DFT results

According to DFT-HSE06, the (11-20) surface of YScAlN3 in P3m1 (9.5 Å film) has a calculated band gap of 1.98 eV.
According to rVV10, a 2D sheet of NbW2S6 in Cm (2-layer slab) has a calculated band gap of 0.00 eV.
Experimentally, bulk MgSiO3 (enstatite, Pbca) has a band gap of 8.8 eV (300 K, normal-incidence specular reflectance). At the r2SCAN+rVV10 level, a (10-11) slab of akimotoite (MgSiO3) in R-3 (thickness t = 7.9 Å) shows a calculated band gap of 3.70 eV.
According to HSE06@PBE, a (11-20) slab of ordered Ga0.5Al0.5As in P3m1 (thickness t = 16.0 Å) has a calculated band gap of 1.77 eV.
When bulk CdSe0.4Te0.6 (alloy) is measured, the band gap is 1.32 eV (minimum of gap versus composition). According to DFT-PBEsol, a (100) slab of ordered CdSe0.4Te0.6 in I-4m2 (thickness t = 6.7 Å) has a calculated band gap of 1.24 eV.
According to DFT-PBE, a (11-20) slab of ordered SnS0.5Se0.5 in R-3m (thickness t = 8.4 Å) has a calculated band gap of 0.95 eV.
According to mBJ, Pb4SOSeTe in P2/m has a calculated band gap of 0.33 eV.
When bulk InN (P63mc) is measured, the band gap is 0.7 eV (300 K, direct). At the HSEsol level, a (10-10) slab of InN (thickness t = 12.4 Å) shows a calculated band gap of 0.85 eV.
When bulk Nb2O5 (phase not stated) is measured, the band gap is 3.4 eV (approximate). According to DFT-PBE, a (010) slab of Nb2O5 in Pmmn (thickness t = 19.3 Å) has a calculated band gap of 1.24 eV.
At the PBE0 level, HfZrTi2O8 in Pm shows a calculated band gap of 5.12 eV.
Measurements on bulk Rh2P (C1, Fm-3m) find a band gap of 0 eV (a metal, no gap). At the DFT-PBE level, a (111) slab of Rh2P in Fm-3m (thickness t = 9.5 Å) shows a calculated band gap of 0.00 eV.
At the PBE+D3(BJ) level, the (100) surface of ZnSnN2 in Pca21 (14.8 Å film) (remark: doubtful: so small a gap may close between the k-points) shows a calculated band gap of 0.02 eV.
At the DFT-r2SCAN level, Co2PtNi in Cmmm shows a calculated band gap of 0.00 eV.
According to DFT-PBEsol, the (110) surface of NbW2CrP2 in P4mm (9.0 Å film) (remark: doubtful) has a calculated band gap of 0.00 eV.
According to DFT-PBEsol, a (001) slab of NiAl2 in Immm (thickness t = 12.0 Å) has a calculated band gap of 0.00 eV.
According to HSE06@PBE, a (001) slab of Ir2SbAsS2 in P21 (thickness t = 11.8 Å) has a calculated band gap of 1.01 eV.
According to PBE0, PbCaZrTiO6 in I-4 has a calculated band gap of 4.62 eV.
According to SCAN, a 2D sheet of InGaSeTe in R3m (1 monolayer) has a calculated band gap of 0.70 eV.
Measurements on bulk PbS (Fm-3m) find a band gap of 0.42 eV (300 K). According to DFT-HSE06, a (110) slab of galena (PbS) in Fm-3m (thickness t = 14.6 Å) has a calculated band gap of 0.44 eV.
In the lab, Tc (P63/mmc) shows a band gap of 0 eV (a metal, no gap). According to r2SCAN+rVV10, hcp Tc has a calculated band gap of 0.00 eV.
At the HSE06@PBE level, ferruccite (NaBF4) in Cmcm shows a calculated band gap of 10.58 eV.
At the PBE+U level, Ba6HfTiO10 in I-42m shows a calculated band gap of 2.76 eV.
According to PBE+D3(BJ), a 2D sheet of BiSbTe3 in P2/m (3-layer slab) has a calculated band gap of 0.35 eV.
According to DFT-PBEsol, ZrTi2NbB8 in Cmmm has a calculated band gap of 0.00 eV.